Q: What does vdW-DF-cx give for LuVHg [Fmm2]?
A: The magnetic moment is 0.00 Bohr magnetons per atom.

Task: estimate the PBE result for WZrC2 [P3m1].
Answer: DOS within ~0.4 eV of EF 0.355 states/eV per atom

Task: estimate the optB88-vdW result for HfSnS4 [P-3m1] (ε = +1.6% along [11-20], all other strain components zero).
Answer: calculated band gap 1.04 eV

Task: estimate the PBEsol result for LiAg2 [P-3m1].
Answer: DOS within ~0.2 eV of EF 0.278 states/eV per atom, Fermi velocity averaged over the Fermi surface 11.23 10⁵ m/s, G_Hill 26.41 GPa, Young's modulus (Voigt–Reuss–Hill average) 70.78 GPa, single-crystal elastic constant C11 143.5 GPa and single-crystal elastic constant C12 69.17 GPa

Q: What does LDA give for HfTiO4 [P-4m2] (under an applied pressure of 3 GPa)?
A: The mean atomic volume is 9.8 A^3/atom.

Task: estimate the PET-MAD-S 1.6 (machine-learned potential) result for Zn3InGaO6 [R3m].
Answer: mean atomic volume 11.7 A^3/atom

Task: estimate the PBEsol+D3 result for MgZnO2 [R-3m] (-1.5% strain applied along the [11-20] axis).
Answer: energy difference ΔE with respect to the unstrained lattice 2.060 meV atom⁻¹ and σ (uniaxial, tension positive) -4.538 GPa

Task: estimate the r2SCAN result for Heusler LiAg2In [Fm-3m] (+2% uniaxial strain along [111]).
Answer: mean atomic volume 17.9 A^3/atom
Experimentally, unstrained LiAg2In (Fm-3m) has a volume of 17.72 Å³/atom (diffraction).